Computed values

With r2SCAN+rVV10, we obtain for Na2CdSnSe4 [I-42m] a calculated minimum direct band gap of 1.44 eV.
Calculations on monoclinic Ca2CoTeO6 [P2_1/c] with a test of r2SCAN+U's magnetic order (no splitting calculated) yield a HSE06 mean altermagnetic band splitting of 0.000 eV.
Calculations on monoclinic UB [C2/m] with r2SCAN meta-GGA yield a ΔE vs. competing phases of 52 meV per atom and a density of states at the Fermi level of 0.85 per eV per atom.
With HSE06 hybrid DFT, we obtain for tetragonal Cs2NbSBr5 [I4mm] a ΔEf of -1.47 eV/atom.
Calculations on orthorhombic Li2BaCdAs2 [Pmc2_1] with HSE06 hybrid DFT yield a calculated VBM–CBM gap of 1.06 eV.
With DFT (PBE), we obtain for tetragonal Na4UO5 [I4/m] a ΔEf of -2.33 eV/atom. Experiment gives it a formation enthalpy of -2457 kJ/mol, or -2.547 eV/atom (298.15 K, assessed value quoted from a thermodynamic review).
Calculations on tetragonal TaVCo2Sb2 [I-42d] with DFT (PBE) yield a total magnetic moment per atom of 0.33 μB per atom.
Calculations on monoclinic nickel metaborate (NiB2O4) [C2/c] with r2SCAN+U yield a density ρ of 4.46 g cm⁻³ and a ΔE vs. competing phases of -4 meV per atom.
With HSE06 hybrid DFT, we obtain for rhombohedral TlIrS2 [R-3m] a calculated VBM–CBM gap of 0.51 eV.
With r2SCAN+rVV10, we obtain for niobium tin carbide MAX phase a total magnetic moment per atom of 0.00 μB per atom.
Calculations on cubic Ba2PuTaO6 [Fm-3m] with r2SCAN meta-GGA yield a calculated VBM–CBM gap of 0.84 eV.
With r2SCAN meta-GGA, we obtain for orthorhombic Ca3InSb3 [Pnma] a total magnetic moment per atom of 0.00 μB per atom.
With an optimally tuned hybrid (PBE-based, with a spin-orbit correction), we obtain for SrLu2O4 [Fd-3m] a calculated smallest vertical gap minus fundamental gap at the optimally tuned hybrid level of 0.26 eV.
Calculations on Ba2TiMoO6 [P4/mmm] with r2SCAN meta-GGA yield a density ρ of 6.54 g cm⁻³, a ΔE vs. competing phases of 5 meV per atom, a cohesive energy (E_coh) of 6.16 eV/atom and a density of states at the Fermi level of 0.20 per eV per atom.
With r2SCAN+D4, we obtain for monoclinic yttrium bromide (YBr3) [C2/m] a volume per atom of 35.5 A^3/atom.
Calculations on tetragonal Th2O3Se [P4/nmm] with an optimally tuned hybrid with spin-orbit coupling yield a calculated VBM–CBM gap of 2.33 eV.
Calculations on orthorhombic holmium tritelluride (HoTe3) [Cmcm] with vdW-DF3-opt2 yield a volume per atom of 29.4 A^3/atom. In experiments on HoTe3 (Cmcm), the volume is 29.07 Å³/atom (300 K, diffraction).
With HSE06 hybrid DFT, we obtain for trigonal Pb2CdI6 [P-3m1] a calculated VBM–CBM gap of 2.79 eV.
With DFT (PBE), we obtain for monoclinic Ca2BeF6 [C2/c] a density ρ of 3.08 g cm⁻³, a ΔE vs. competing phases of 18 meV per atom and a cohesive energy (E_coh) of 5.29 eV/atom.
With r2SCAN meta-GGA, we obtain for Cs4NiPtSb4 [C2/m] a density ρ of 5.42 g cm⁻³, a ΔE vs. competing phases of 12 meV per atom and a cohesive energy (E_coh) of 2.87 eV/atom.
Calculations on CoFeO3 [R3c] with DFT (PBE) yield a ΔEf of -1.11 eV/atom.
With r2SCAN meta-GGA, we obtain for rhombohedral LiScTi3O8 [R3m] a ΔEf of -3.22 eV/atom.
With r2SCAN+rVV10, we obtain for RbKNaSb [F-43m] a shear modulus G of 10 GPa and a Young's modulus of 25 GPa.
With r2SCAN+U, we obtain for hexagonal manganese(II) oxide (MnO) [P-6m2] a density ρ of 5.35 g cm⁻³ and a ΔE vs. competing phases of 45 meV per atom. Experimentally, MnO (Fm-3m) has a density of 5.39 g/cm³ (single crystal, 298 K).